DFT results

CaO2 (I4/mmm) by PBE0@PBE -> calculated smallest valence-to-conduction band gap at the same k-point 6.101 eV
AuI (P42/ncm) by PBE+D3(BJ) -> lattice parameter a 4.270 Å, lattice parameter c 13.78 Å, crystallographic density D_x 8.563 g/cm3, mean nearest-neighbour distance 2.637 Å; vs measured: a = 4.355, c = 13.709 Å (295 K, synchrotron powder XRD), density 8.25 g/cm³ (tetragonal)
TaGeC2 (P63mc) by DFT (LDA) (remark: without LO-TO splitting) -> ω_max(Γ) 653 cm^-1
W2Ti2SeSTe6 (Pm) by rev-vdW-DF2 -> lattice parameter a 6.111 Å, b 3.518 Å, lattice parameter c 13.87 Å, crystallographic density D_x 7.464 g/cm3, mean nearest-neighbour distance 2.615 Å, β (conventional cell) 91.82 deg
HfTiV4H8 (I-4), at 8 GPa by DFT-r2SCAN -> volume per atom 7 Å3/atom
W3MoS8 (P-6m2), +1% uniaxial strain along [1-100] by GFN1-xTB (tight binding) -> E_strain 0.948 meV per atom, stress along the uniaxial loading direction (positive for tension) 1.757 GPa
PtSb (P63/mmc), at 7.5 GPa by DFT (LDA) -> calculated VBM–CBM gap 0.0 eV; vs measured: PtSb (B8_1, P63/mmc) at ambient pressure: band gap 0 eV (a metal, no gap)
Ta4CrC5 (R-3m) by DFT (LDA) (remark: doubtful: it includes the strain energy of another functional's geometry) -> ΔE_f -0.5 eV/atom
TiTaRuCo5 (Pmm2), +1% biaxial strain in the (100) plane by DFT-r2SCAN -> volume per atom 12 Å3/atom
YHf2Ta (Pmm2), -2.4% biaxial strain in the (001) plane, other dimensions held by DFT-PBE (remark: doubtful) -> E_strain 21.02 meV per atom
anti-CdI2-type dititanium oxide, +1% biaxial strain in the (0001) plane by GFN1-xTB (tight binding) -> calculated VBM–CBM gap 0.0 eV
Pb2SeTe (P4mm), +1% uniaxial strain along [001] by DFT (LDA) (remark: without LO-TO splitting) -> ω_max(Γ) 103 cm^-1
InAl5P6 (Cm) by revPBE -> hole effective mass m_h* harmonically averaged over directions 0.414 mₑ
SnGe7Si2 (R3m), +0.75% biaxial strain in the (0001) plane by GFN1-xTB (tight binding) -> volume per atom 25 Å3/atom
Hg4SSe2Te (Cm), on the lattice of Pb4SSe2Te by DFT-PBE -> mean density of states in a window of roughly ±0.2 eV centred on E_F 0.111 states/eV per atom
Fe7Sn4 (P-6m2) by WC -> net magnetic moment μ 1.4 μB/atom